Calculated properties

Q: What does DFT-r2SCAN give for rhombohedral Pb2ZrGeO6 [#160]?
A: The volume is 12.8 A^3/atom.

Task: estimate the DFT-r2SCAN result for orthorhombic CaDy2Ta2WN6 [#62] (remark: without scattering by electrons; metallic, and in good metals electrons carry most of the heat; the lattice part leaves out scattering by electrons, so may be too high).
Answer: lattice thermal conductivity along the a axis at 300 K from the Boltzmann transport equation with r2SCAN 10.93 W/(m K), lattice thermal cond. κ_latt ∥ b (T = 300 K, r2SCAN, Boltzmann eq.) 5.88 W/(m K), lattice contribution to the c-axis thermal conductivity at 300 K from Boltzmann transport theory at the r2SCAN level 6.90 W/(m K), κ_L (avg., isotopically pure, 300 K, r2SCAN-BTE) 8.00 W/(m K) and highest principal lattice thermal conductivity (LTC) at 300 K from an r2SCAN phonon BTE calculation 10.93 W/(m K)

Task: estimate the DFT-r2SCAN result for rutile stannic oxide [#136].
Answer: shear modulus 98 GPa and E-modulus 255 GPa
In experiments on it, the shear modulus is 98 GPa (polycrystal, 293 K) and the Young's modulus is 233 GPa.

Task: estimate the Boltzmann equation in PET-MAD, on a structure that the potential relaxed and DFT didn't result for Be7Al2SiB2O15 [R3m] (temperature: 300, grain: 20).
Answer: average lattice thermal conductivity at 300 K from the Boltzmann transport equation with a machine-learned potential 15.77 W/(m K), largest principal value of the lattice thermal conductivity tensor at 300 K (machine learning interatomic potential, phonon BTE) 20.11 W/(m K), lattice thermal conductivity along the least conductive direction at 300 K (BTE, machine-learned potential) 7.09 W/(m K), max-to-min anisotropy ratio of the phonon thermal conductivity at 300 K from BTE calculations with a machine-learned force field 2.84, MLIP-BTE average κ_lat at 300 K with no isotope scattering 16.08 W/(m K) and average phonon linewidth as a percentage of frequency at 300 K from a BTE calculation with a machine learning potential (MLP) 0.90 %

Q: What does r2SCAN+rVV10 give for monoclinic KGaTe2 [#9]?
A: The D_calc is 4.33 g/cm³ and the cohesive energy per atom is 3.07 eV atom⁻¹.

Task: estimate the Boltzmann equation in r2SCAN+rVV10 result for monoclinic K2InGaSn4 [#4].
Answer: coherence fraction κ_C/(κ_P + κ_C) at 300 K from r2SCAN BTE calculations 10.90 %, ratio of κ_L in the most conductive direction to that in the least conductive at 300 K (Boltzmann transport, r²SCAN) 1.07, smallest principal value of the lattice thermal conductivity tensor at 300 K from the Boltzmann transport equation with r²SCAN 1.37 W/(m K), average frequency-normalised phonon linewidth at 300 K (Boltzmann transport, r2SCAN) 2.43 % and directionally averaged lattice thermal conductivity κ_L at 300 K from the r2SCAN phonon BTE 1.41 W/(m K)

Q: What does DFT-r2SCAN give for trigonal Ca9In3O2 [#164]?
A: The D_calc is 3.40 g/cm³, the decomposition energy (negative if stable) is 24 meV per atom, the cohesive energy per atom is 3.48 eV atom⁻¹ and the electronic density of states at the Fermi level N(E_F) is 0.48 per eV per atom.

Task: estimate the DFT-HSE06 result for bixbyite yttria.
Answer: volume 14.8 A^3/atom
Measurements on Y2O3 (Ia-3) find a volume of 14.81 Å³/atom (diffraction).

Task: estimate the a fit to the RPA's screening (on r2SCAN's bands) result for monoclinic vanadium dioxyfluoride [#14].
Answer: inverse screening length 1.25 Å⁻¹

Q: What does perturbation theory (r2SCAN) give for triclinic In2Te4S [#2] (temperature: 300, bands: hse06, carriers: electrons, doping: 19)?
A: The ε_∞ used in AMSET is 11.1.

Task: estimate the r2SCAN+rVV10 result for tetragonal Ca4Sn3S5 [#139].
Answer: formation energy -1.57 eV atom⁻¹

Task: estimate the DFT-r2SCAN result for tetragonal V3Ir2Pt [#123].
Answer: calculated band gap E_g 0.00 eV

Q: What does r2SCAN+rVV10 give for cubic titanium(IV) sulfide (NM calculation)?
A: The D_calc is 3.21 g/cm³, the cohesive energy per atom is 5.19 eV atom⁻¹ and the electronic density of states at the Fermi level N(E_F) is 0.027 per eV per atom.
Experimentally, TiS2 (CdI2 type, P-3m1) has a cohesive energy of 326.2 kcal/mol. Experimentally, TiS2 (P-3m1) has a density of 3.22 g/cm³ (approximate).

Q: What does DFT-HSE06 give for monoclinic ordered LuI0.5Br2.5 [#5]?
A: The calculated band gap E_g is 4.47 eV.

Q: What does DFT-HSE06 give for monoclinic KLiCrO4 [#9]?
A: The calculated direct gap E_g^dir is 4.39 eV.

Task: estimate the r2SCAN+rVV10 result for triclinic LiCu4B10C10N10I5 [#1] (gap: HSE06, wavelength: 589, thickness: 500).
Answer: calculated Kane energy at the minimum direct band gap 2.71 eV

Task: estimate the DFT-r2SCAN result for trigonal CsAg3S2 [#164].
Answer: D_calc 4.59 g/cm³, decomposition energy (negative if stable) -24 meV per atom and cohesive energy per atom 3.07 eV atom⁻¹

Task: estimate the DFT-r2SCAN result for orthorhombic GdYAl2O6 [#31].
Answer: formation energy -3.61 eV atom⁻¹

Q: What does DFT-HSE06 give for hexagonal LiMgB3C3 [#182]?
A: The calculated band gap E_g is 1.69 eV.

Q: What does r2SCAN+rVV10 give for a (01-12)-oriented surface of rhombohedral K2HfReO6 [#166]?
A: The workfunction is 2.95 eV.

Q: What does r2SCAN+D4 give for tetragonal titanium monotelluride [#129]?
A: The calculated band gap E_g is 0.00 eV.

Q: What does DFT-r2SCAN give for SrNi2Ge [P63/mmc]?
A: The spin polarization of the current (negative for minority spin) is 0.00 %, the min. plasma freq. over all directions is 1.55 eV, the largest principal value of the plasma frequency tensor is 6.33 eV, the bulk resistivity times mean free path, ρ_0λ is 11.2 10⁻¹⁶ Ω m², the product of bulk resistivity and mean free path along the most favourable axis is 7.8 10⁻¹⁶ Ω m² and the resistivity–mean free path product along the least favorable axis is 98.2 10⁻¹⁶ Ω m².

Task: estimate the Boltzmann equation in PET-MAD, on a structure that the potential relaxed and DFT didn't result for tetragonal ThZr2GeO8 [#114] (temperature: 300).
Answer: MLIP-BTE fraction of phonon thermal conductivity arising from intermode tunneling at 300 K 11.63 %, relative weight of the four-phonon channel in the scattering of phonons that carry heat, from MLIP-based Boltzmann transport at 300 K 3.6 %, mean free path above which phonons carry half of the heat at 300 K (Boltzmann transport, machine-learned potential) 16.1 nm, aa component of the lattice thermal conductivity tensor at 300 K (phonon Boltzmann equation, ML interatomic potential) 4.79 W/(m K), κ_ph,b (300 K, MLIP + BTE) 4.79 W/(m K) and lattice thermal conductivity along [001] at 300 K obtained by solving the BTE with MLIP force constants 2.22 W/(m K)

Q: What does a model fitted to full electron-phonon transport (PBEsol, on bands fitted to HSE06's, with spin-orbit coupling) give for GeSi4S6 [F-43m] (carriers: both)?
A: The peak directionally averaged thermoelectric power factor for holes, predicted by a model fit to full matrix elements is 5.4 μW/(cm K²).